Simulation summary

compound	space group	case	lab value	theory	computed minimum direct band gap [eV]
LiMgN	F-43m	-	LiMgN (alloy, Fm-3m): band gap 3.3 eV	LDA	2.775
BN	F-43m	at 2 GPa	BN (hexagonal layered, P63/mmc): smallest direct gap 6.36 eV (film, 300 K, photocurrent excitation spectroscopy)	GW (G0W0@PBE)	11.09
A-type scandium sesquioxide	-	-	Sc2O3 (Ia-3): band gap 6.0 eV (approximate)	HSE06	5.684
Cs2LiBiCl6	Fm-3m	-	-	HSE06@PBE	4.892
rock-salt lithium chloride	-	-	band gap 9.5 eV (approximate, exciton absorption not clearly separated, optical absorption)	LDA (VWN)	6.231
InAl2N3	I-4m2	-	-	GGA-PBE	1.679
Ca3PCl3	Pm-3m	-1.5% biaxial strain in the (001) plane	-	HSE06@PBE	2.771
cubic potassium metatantalate	-	+2% equibiaxial strain in (001)	unstrained KTaO3 (Pm-3m): smallest direct gap 4.35 eV (single crystal, spectroscopic ellipsometry)	HSE06@PBE	4.444
GaAlPSb	Pmm2	-1.2% uniaxial strain along [010]	-	TPSS	0.390
ZB indium monophosphide	-	-0.5% equibiaxial strain in (001)	unstrained InP (zincblende, F-43m): band gap 1.34 eV (300 K, direct)	PBE0@PBE	1.988
B4PAsSb2	I-42m, No. 121	-	-	WC	0.819
GaBP2	P3m1, No. 156	-	-	HSE06@PBE	1.851
CaCdC2O6	R-3	-	-	PBE0@PBE	7.160
ordered Si0.5Ge0.5	P3m1, No. 156	-	-	WC	0.990
zinc-blende aluminium arsenide	-	at 6 GPa	AlAs (F-43m) at ambient pressure: smallest direct gap 3.1 eV (0 K, at zone centre)	GW (G0W0@PBE)	3.592
cubic BAs	F-43m	-0.8% biaxial strain in the (111) plane	unstrained BAs (zinc blende, F-43m): smallest direct gap 4.12 eV (300 K, spectroscopic ellipsometry)	BLYP	3.168
B1 calcium monoselenide	-	+2.4% equibiaxial strain in (001)	unstrained CaSe (NaCl structure, Fm-3m): smallest direct gap 4.9 eV (2 K, at X)	GW (G0W0@PBE)	4.551
cubic strontium dichloride	-	+2% equibiaxial strain in (001)	unstrained SrCl2 (Fm-3m): band gap 7.5 eV (Cl K and L2)	PBE+D3(BJ)	5.389
Al3P2Sb	I-4m2	-	-	GW (G0W0@PBE)	1.955
2H-carborundum	P63mc, No. 186	-	SiC (3C, F-43m): smallest direct gap 6.0 eV (298 K)	GGA-PBEsol	3.860
InAl2P2Sb	I-4m2, No. 119	-	-	GGA-PBEsol	0.872
In3AlP4	P3m1	-	In3AlP4 (alloy, P63mc): band gap 2.05 eV (nanostructure, 300 K, cathodoluminescence)	GW (G0W0@PBE)	1.758
rock-salt magnesium monosulfide	Fm-3m, No. 225	-	-	GW (G0W0@PBE)	5.282
antifluorite dipotassium monoxide	-	-	-	HSE06@PBE	3.889
MgAgAs-type hafnium nickel stannide	-	+3.6% (001) biaxial strain, out-of-plane dimension fixed	-	TASK	1.617
wurtzite boron monophosphide	-	-	BP (F-43m): smallest direct gap 4.25 eV (film, photo- and electroreflectance)	PBE+D3	2.776
RbYS2	R-3m	on the lattice of KYS2	-	HSE06@PBE	3.897
rock-salt strontium monosulfide	Fm-3m, No. 225	at 6 GPa	SrS (NaCl type, Fm-3m) at ambient pressure: smallest direct gap 4.83 eV (single crystal, 2 K, direct gap at X point)	LDA	2.417
Ba2NBr	R-3m, No. 166	-	-	HSE06@PBE	2.072
antifluorite Na2S	Fm-3m	-2% biaxial strain in the (001) plane	-	GW (G0W0@PBE)	4.307
ordered CdS0.5Te0.5	P-4m2, No. 115	-0.75% equibiaxial strain in (001)	-	PBE+D3(BJ)	0.503
Al2BAs3	P3m1, No. 156	-	-	GW (G0W0@PBE)	1.047